DFT results

Q: What does LDA against the same mixture give for tetragonal Sc<sub>2</sub>ZrIn (P4/mmm) (compare: mixture)?
A: The energy in LDA above the mixture of its competing phases is 21 meV per atom.

Task: estimate the r²SCAN+D4 result for trigonal ScTi<sub>2</sub>S<sub>4</sub>Cl<sub>3</sub> (P-3).
Answer: computed Kane energy of the transition across the least direct gap 0.00 eV

Q: What does r²SCAN, from the Fermi surface give for Y4Ru2Te3 (C2/m)?
A: The mean plasma frequency is 2.85 eV.

Q: What does r²SCAN+U give for trigonal MnBr<sub>2</sub> (P-3m1) (remark: or more)?
A: The electron mass in the heaviest direction is 50 mₑ and the hole mass in the heaviest direction is 50 mₑ.

Task: estimate the DFT (r2SCAN) result for hexagonal Sc<sub>2</sub>W<sub>2</sub>AlC<sub>2</sub>N (P6<sub>3</sub>/mmc).
Answer: volume 12.4 Å³/atom

Q: What does DFT (r2SCAN) give for orthorhombic Ti<sub>2</sub>Ir<sub>2</sub>AlB<sub>2</sub> (Cmmm)?
A: The formation energy is -1.05 eV/atom.

Task: estimate the DFT (r2SCAN) result for K3NbO4 (Pmn21).
Answer: formation energy -2.38 eV/atom

Q: What does r²SCAN+rVV10 give for orthorhombic CsLiTiSe<sub>3</sub> (Cmc2<sub>1</sub>)?
A: The density is 4.49 g/cm³, the energy above competing phases is 63 meV/atom and the cohesive energy is 3.97 eV/atom.

Q: What does r²SCAN+rVV10 give for CsZnSbTe3 (Cmcm)?
A: The net magnetic moment is 0.00 μB/atom.

Task: estimate the r²SCAN, averaged at 300 K result for orthorhombic Rb<sub>3</sub>YP<sub>2</sub> (Ibam).
Answer: mean hole mass 1.02 mₑ

Task: estimate the DFT (r2SCAN) result for rhombohedral HgHf(BO<sub>3</sub>)<sub>2</sub> (R-3).
Answer: net magnetic moment 0.00 μB/atom

Q: What does HSE06+D3 give for orthorhombic AsSBr (Pna2<sub>1</sub>)?
A: The volume is 24.8 Å³/atom.

Q: What does DFT (r2SCAN) give for CeCo6Ni6B6 (R-3m) (remark: the magnetic order is undecided)?
A: The largest atomic moment is 1.26 μB, the magnetisation is 0.36 T and the size of the spin polarisation at Fermi level is 39 %.

Q: What does DFT (r2SCAN) give for monoclinic Cs<sub>2</sub>ThO<sub>3</sub> (C2/m)?
A: The volume is 22.4 Å³/atom.

Experiment gives Zn(OH)2 (P-3m1) a density of 4 g/cm³ (CdI2 type (C6), high-pressure form, powder, synthesised above 120 kbar at 400 C).
Task: estimate the r²SCAN+D4 result for trigonal Zn(OH)<sub>2</sub> (P-3m1).
Answer: density 4.15 g/cm³

Task: estimate the HSE06 with spin-orbit coupling result for KAg2VS4 (I-42m).
Answer: computed band gap 0.63 eV

Q: What does a learned potential, which relaxed it where DFT didn't give for Hg2MoO5 (C2)?
A: The volume, as a learned potential alone relaxes it is 15.36 Å³ per atom, the formation energy, as a learned potential alone relaxes it is -1.130 eV per atom and the energy above rivals, as a learned potential alone relaxes it is 136 meV per atom.

Q: What does DFT (r2SCAN) give for NaNbO2 (P-6m2)?
A: The hole mass in the heaviest direction is 1.08 mₑ, the electrons' least distance to the next band, among the states near their edge is 0.13 eV, the distance from the electrons' edge to the other spin's is 0.00 eV and the distance from the holes' edge to the other spin's is 0.00 eV.

Task: estimate the DFT (r2SCAN) result for monoclinic SnTaO<sub>3</sub>F (Cc).
Answer: computed band gap 2.67 eV

Task: estimate the r²SCAN, averaged at 300 K result for SmMnO3 (Pnma).
Answer: mean hole mass 1.83 mₑ

Q: What does G0W0 from r²SCAN give for monoclinic NaOH (Cm)?
A: The least direct gap by G0W0 from r2SCAN is 7.31 eV and the excess of the least direct gap over the band gap by G0W0 from r2SCAN is 0.06 eV.

Q: What does r²SCAN+rVV10 give for NaBBr4 (Cmcm)?
A: The lowest optical vibration is -12 cm⁻¹ and the highest vibration at Γ, with the longitudinal shift is 631 cm⁻¹.

In the lab, PbMo6S8 (R-3) shows a volume of 18.63 Å³/atom (diffraction).
Task: estimate the DFT (r2SCAN) result for PbMo6S8 (R-3).
Answer: volume 19.2 Å³/atom

Q: What does DFT (r2SCAN) give for orthorhombic Dy<sub>3</sub>Hg<sub>2</sub>CdSn<sub>2</sub> (Cmcm) (remark: 4f moments left out)?
A: The net magnetic moment is 0.00 μB/atom.

Task: estimate the r²SCAN, of the electrons alone, at long wavelengths result for Li3LuF6 (C2/m).
Answer: birefringence 0.051 and refractive index 1.451

Q: What does hybrid DFT (HSE06) give for monoclinic SbSCl (C2/m)?
A: The computed least direct gap is 2.46 eV.

Q: What does DFT (r2SCAN) give for CaPdF4 (I4/mcm)?
A: The volume is 13.4 Å³/atom.

Task: estimate the r²SCAN, static, by perturbation theory result for cubic BN (F-43m).
Answer: powder-averaged static d 2.09 pm/V and largest static d for like polarisations 2.85 pm/V

Q: What does DFT (r2SCAN) give for cubic K<sub>2</sub>PtH<sub>6</sub> (Fm-3m)?
A: The computed least direct gap is 4.48 eV.

Task: estimate the DFT (r2SCAN) result for tetragonal CaGeN<sub>2</sub> (I-42d).
Answer: mean electron effective mass 0.33 m_e

Experiment gives RbHS (R-3m) a formation enthalpy of -62.4 kcal/mol (298 K).
Q: What does hybrid DFT (HSE06) give for monoclinic RbHS (P2<sub>1</sub>/m)?
A: The formation energy is -0.84 eV/atom.

Task: estimate the Boltzmann equation in PET-MAD, on a structure that the potential relaxed and DFT didn't result for orthorhombic YScS<sub>3</sub> (Pnma) (temperature: 300).
Answer: share of the lattice thermal conductivity that is tunnelling between modes at 300 K by the Boltzmann equation in a learned potential 15 %, share of the heat-carrying phonons' scattering that is by four-phonon collisions at 300 K by the Boltzmann equation in a learned potential 12 % and free path beyond which half of the heat is carried at 300 K by the Boltzmann equation in a learned potential 7.3 nm